{"formula": "Ta₃Zr₅C₈", "sg": "R-3m", "xc": "DFT (PBE)", "magnetic moment [Bohr magnetons per atom]": 0.00}
{"formula": "cotunnite-type europium dichloride", "xc": "DFT (PBE)", "magnetic moment [Bohr magnetons per atom]": 2.33}
{"formula": "Cr₃CaO₄", "sg": "Pm-3n", "case": "transition: Néel", "xc": "r2SCAN linear response, mean field", "linear-response MFA antiferromagnetic transition temperature T_N [K]": 836}
{"formula": "Tl2CdGeTe4", "sg": "I-42m", "xc": "HSE06 hybrid DFT", "theoretical Eg^dir [eV]": 0.98}
{"formula": "Ru₄Co₃NaO₁₂", "sg": "Im-3", "xc": "r2SCAN meta-GGA", "magnetic moment [Bohr magnetons per atom]": 0.00}
{"formula": "bismuth selenide bromide", "sg": "Pnma", "xc": "DD-RSH-CAM with spin-orbit coupling", "theoretical bandgap energy [eV]": 1.73, "observed": "band gap 1.5 eV (experimental value quoted from Springer Materials)"}
{"formula": "NbTaNa₆Se₈", "sg": "F-43m", "xc": "HSE06 hybrid DFT", "ΔHf [eV per atom]": -1.09}
{"formula": "TaRb₂Br₆Cl", "sg": "Fd-3m", "xc": "r2SCAN meta-GGA", "theoretical bandgap energy [eV]": 2.34}
{"formula": "Cs3P7", "sg": "R32", "xc": "r2SCAN+rVV10", "ΔHf [eV per atom]": -0.50}
{"formula": "antifluorite potassium hexabromorhenate(IV)", "xc": "DFT (PBE)", "ΔHf [eV per atom]": -0.99, "observed": "formation enthalpy -1036 kJ/mol (single crystal, 298 K)"}
{"formula": "AgNa₂O₂", "sg": "Immm", "xc": "r2SCAN meta-GGA", "magnetic moment [Bohr magnetons per atom]": 0.00}
{"formula": "LaMn2Be2", "sg": "I4/mmm", "xc": "r2SCAN meta-GGA", "ΔHf [eV per atom]": 0.10}